Computed values

cobalt monoaluminide (CoAl) (P2₁3, cubic) was studied in PBEsol, where its V/N equals 12 Å³/atom. CaGaSi (Pmmm) was studied in HSE12+SOC, where its V/N equals 22 Å³/atom. HfZrTa₂Si₂ (Cm, monoclinic) was studied in optB88-vdW (remark: doubtful: it includes the strain energy of another functional's geometry), where its E_f equals -0.6 eV per atom. Within r2SCAN, Sr₂Pb (Fm-3m, cubic) is found to have a V/N of 44 Å³/atom. As measured, Sr2Pb (Pnma) has a volume of 38.47 Å³/atom (diffraction). Pd3Sn (Pmmn) (on the lattice of Cu3Sn) was studied in HSE06, where its calculated energy band gap equals 0.0 eV. Within PET-OMAD-S (machine-learned potential), Zr₂As (I4/mmm, tetragonal) (uniaxial strain ε = +1% along [001]) is found to have a wavenumber of the lowest-lying optical phonon at the Brillouin zone centre (negative if imaginary) of 92.48 1/cm. Within r2SCAN, MnIn (P6/mmm, hexagonal) (uniaxial strain ε = -1% along [11-20]) (remark: without LO-TO splitting) is found to have a highest-frequency Γ mode without LO–TO splitting of 256 1/cm. LaGe₂NbO₈ (I-4m2, tetragonal) was studied in LDA, where its calculated smallest valence-to-conduction band gap at the same k-point equals 2.583 eV. Within optB86b-vdW, Sr₂Pd₂Mn₂Si₃Ge (C2, monoclinic) is found to have a magnetic moment of 0.5 Bohr magnetons per atom. Within r2SCAN, Na2SeI4 (I4/mmm) (remark: without LO-TO splitting) is found to have a highest-frequency Γ mode without LO–TO splitting of 150 1/cm. Within r2SCAN, NaYIn₂Br₆ (R3, rhombohedral) (+1.8% shear, axes [0001] and [11-20]) is found to have a calculated energy band gap of 3.7 eV. Ba₄SbTe₂Cl (I4/mmm, tetragonal) was studied in AM05, where its calculated energy band gap equals 0.6 eV. Within Hartree-Fock+SOC, Ge₃N₂O₃ (Cmcm, orthorhombic) (remark: doubtful: it relaxed to a cell whose proportions differ from the given one's by over 8%) is found to have a V/N of 11 Å³/atom. Within rVV10, Sn₂Pb₃Si₃ (Amm2, orthorhombic) is found to have a calculated energy band gap of 0.0 eV. Within r2SCAN, Sc₃Ir₂In₃ (P-62m, hexagonal) is found to have an E_f of -0.8 eV per atom. orthorhombic perovskite lanthanum gallium oxide was studied in HSE06, where its calculated energy band gap equals 5.5 eV. Experiment gives it a band gap of 4.4 eV.